Na₂O (Pnma), +2% uniaxial strain along [100] | DFT-LDA (remark: doubtful: it includes the strain energy of another functional's geometry) | strain energy 5.838 meV/atom
LaScO3 (P3m1), at 6 GPa | GW (G0W0@PBE) (remark: doubtful: the step to a band edge, which was taken from another method's bands, may not hold here) | theoretical band-gap energy 5.47 eV [measured: LaScO3 (Pnma) at ambient pressure: band gap 6.0 eV (onset of optical conductivity)]
Ag3Cu3Sn2 (Pm), +2% uniaxial strain along [001] | GGA-PBEsol | mean atomic volume 16.1 Å³/atom
TiSi2O6 (C222), +2.4% biaxial strain in the (100) plane | GLLB-SC (remark: doubtful) | reciprocal of the direction-averaged inverse hole effective mass 2.728 m0